First-principles data

When Ca2Si3O8 in C2/m (-1% biaxial strain in the (001) plane) is calculated with B3PW91, the computed smallest direct gap is 7.036 eV and the median energy of the optical transitions is 15.05 eV. We ran PBEsol on ε-In2S3 (+0.5% uniaxial strain parallel to [11-20]) and found that its computed smallest direct gap is 0.658 eV. Experiment gives unstrained In2S3 (β, I41/amd) a smallest direct gap of 2.03 eV (300 K, optical). When AgReO4 in I41cd is calculated with PBEsol, the computed smallest direct gap is 2.381 eV. When ε-Bi2O3 in Pccn (-2.4% biaxial strain in the (001) plane) is calculated with HSE12, the computed smallest direct gap is 3.442 eV. In the lab, unstrained Bi2O3 (β, tetragonal, P-421c) shows a band gap of 2.58 eV. When Ba2Li4Sn2SeS5Te2 in Cm is calculated with HSE06, the computed smallest direct gap is 2.601 eV. When TiRuRhAl in F-43m (+2.4% biaxial strain in the (110) plane) is calculated with MS0 (remark: doubtful: the gap is so narrow that the bands may be crossed or inverted), the computed smallest direct gap is 0.047 eV. When NaTaI6 in C2/m is calculated with rev-vdW-DF2, the computed smallest direct gap is 0.894 eV. When CH7Ga3O in P-1, no. 2 ((010) in-plane biaxial strain of -3.6%, no out-of-plane cell relaxation) is calculated with r2SCAN0, the computed smallest direct gap is 4.590 eV. We ran LAK on chalcopyrite As2CdSi in I-42d, no. 122 (P = 2 GPa) and found that its computed smallest direct gap is 1.629 eV. Experiment gives As2CdSi (chalcopyrite, I-42d) at ambient pressure a band gap of 1.55 eV. We ran HSE06 on Ag2ZnSiO4 in Pc (+0.8% biaxial strain in the (001) plane) and found that its computed smallest direct gap is 2.303 eV. We ran WC on MgSe2Te4Zn5 in P3m1, no. 156 (+2.25% uniaxial strain parallel to [1-100]) and found that its computed smallest direct gap is 0.764 eV. We ran PBEsol on CaLiP in P6_3/mmc, no. 194 (in the unit cell of SrLiP) and found that its computed smallest direct gap is 1.414 eV. When ordered GeS0.8Se1.2 in C2/m, no. 12 is calculated with HSE06+D3(BJ), the computed smallest direct gap is 0.648 eV. When Hf4Pt4InGaSb2 in I-4 is calculated with PBEsol, the computed smallest direct gap is 0.926 eV. We ran GW (G₀W₀@r2SCAN) on BGaO4Pb in Pnma, no. 62 and found that its computed smallest direct gap is 4.772 eV. When ordered Mg0.5Zn0.5O in C2/m, no. 12 (+1.5% (001) biaxial strain) is calculated with HSE06, the computed smallest direct gap is 3.862 eV. Experiment gives Mg0.5Zn0.5O (alloy, P63mc) a band gap of 4.5 eV (film).